Sn2CGe in P-4m2 | GGA-PBE | near-Fermi-level density of states (DOS, window half-width ≈ 0.2 eV) 0.185 states/eV per atom | Fermi velocity averaged over the Fermi surface 3.830 10⁵ m/s
omega-phase Ti, at a pressure of 2 GPa | PET-MAD-S 1.6 (machine-learned potential) | V/N 17 A^3/atom [lab value: Ti (P63/mmc) at ambient pressure: volume = 17.66 Å³/atom (diffraction)]
anti-rutile Ti2N, uniaxial strain ∥ [100]: +1.5% | r²SCAN+rVV10 | near-Fermi-level density of states (DOS, window half-width ≈ 0.2 eV) 0.455 states/eV per atom
tetragonal Cd4Sb2O in I4/mmm | GGA-PBE | ΔH_f -0.2 eV/atom
cubic barium manganese molybdenum oxide Ba2MnMoO6 in Fm-3m, at a pressure of 4.5 GPa | LAK | near-Fermi-level density of states (DOS, window half-width ≈ 0.2 eV) 0.264 states/eV per atom | spin polarisation in the vicinity of the Fermi level 6.44 % | highest spin moment of any atom 4.272 μB [lab value: Ba2MnMoO6 (Fm-3m) at ambient pressure: ordered moment = 3.87 μB (for Mn, 1.5 K, neutron powder diffraction)]
trigonal Ga3AlP3Sb in P3m1 | MACE-MPA-0 (machine-learned potential) | min. optical phonon freq. at Γ (imag. as negative) 50.65 cm^-1
β-Sc | PET-MAD-S 1.6 (machine-learned potential) | V/N 25 A^3/atom [lab value: Sc (P63/mmc): volume = 25.00 Å³/atom (diffraction)]
TiSn3S7Se in P3m1 | PET-OMat-S+D3(BJ) (machine-learned potential) | C44 6.68 GPa | ν_H 0.278
monoclinic titanium ruthenium oxide TiRuO3 in Cc | PBE+U | energy difference ΔE with respect to the R3c phase -1.61 meV/atom
B2AlP2Sb in P3m1 | MS2 | calculated minimum direct band gap 1.390 eV
cubic zirconium sulfide ZrS2 in Fm-3m | PW91 (remark: doubtful) | near-Fermi-level density of states (DOS, window half-width ≈ 0.2 eV) 0.129 states/eV per atom
hexagonal B2NP in P-6m2 | PET-MAD-S 1.6+D3(BJ) (machine-learned potential) | B_0 103 GPa
cubic yttrium magnesium zinc sulfide Y4MgZnS8 in F-43m, at a pressure of 0.5 GPa | HSE06@PBE | calculated band-gap energy 2.2 eV
monoclinic MnSbSe2I in C2/m, alternating spin-up and spin-down (001) planes | DFT-LDA | calculated band-gap energy 0.5 eV
rhombohedral lithium nickel manganese oxide Li2NiMn3O8 in R-3m | LDA+U (remark: not the ground state) | highest spin moment of any atom 3.077 μB [lab value: LiNi0.5Mn1.5O4 (P4332): ordered moment = 2.8 μB (for Mn, at 5 K, by neutron diffraction, on a powder)]
CoPtSi4 in I41/amd | GGA-PBEsol | ρ_calc 7.200 g/cm3 | nearest-neighbor distance averaged over all atoms 2.343 Å | a 5.620 Å | lattice parameter c 10.70 Å | average nearest-neighbor distance at the 8-coordinate Pt site 2.480 Å
orthorhombic ordered Sn0.5Ge0.5Te in Pmn21 | rVV10 | longest Te bond length in the first coordination shell 3.043 Å
orthorhombic Hf4CN2 in Cmme, (001) in-plane biaxial strain of +0.8% | SevenNet-0 (machine-learned potential) | V/N 14 A^3/atom
Au3Li in Pm-3m | optB88-vdW (remark: doubtful) | near-Fermi-level density of states (DOS, window half-width ≈ 0.2 eV) 0.271 states/eV per atom | Fermi velocity averaged over the Fermi surface 9.074 10⁵ m/s
tetragonal GeBiSbS4 in I-4m2 | GGA-PBE | ΔH_f -0.2 eV/atom
rhombohedral rubidium manganese nickel fluoride Rb2MnNiF6 in R3m | r²SCAN | total magnetic moment per atom 0.2 μB/atom
BeGeP2 in I-42d | GGA-PBEsol (remark: without LO-TO splitting) | highest Γ-point phonon frequency 617 cm^-1
orthorhombic iron bismuth iodide FeBiI in Pmn21, uniaxial strain ∥ [001]: -2.25% | PET-OMat-S (machine-learned potential) | strain energy 3.976 meV/atom | uniaxial normal stress (compression negative) -2.090 GPa
Al6N5As in P3m1 | GGA-PBEsol | ρ_calc 3.463 g/cm3 | nearest-neighbor distance averaged over all atoms 1.937 Å | a 3.072 Å | lattice parameter c 18.00 Å | average nearest-neighbor distance at the 4-coordinate As site 2.939 Å